| crystal | space group | measured | theory | result |
|---|---|---|---|---|
| Li2ZrO3 | Cmmm | Li2ZrO3 (C2/c): smallest direct gap = 5.5 eV (powder, UV-vis diffuse reflectance) | HSE06 hybrid DFT | theoretical VBM–CBM gap 5.2 eV |
| Sr2Sc2Si2PN5 | P1 | - | DSH | theoretical lowest direct bandgap 3.729 eV |
| Li2BaTiO4 | I-42m | - | DFT-LDA | mean atomic volume 13 Å3/atom |
| NaLi2AcP2 | P-3m1 | - | r²SCAN+D3(BJ) | direction-averaged hole mass mh (harmonic mean) 0.466 m0 |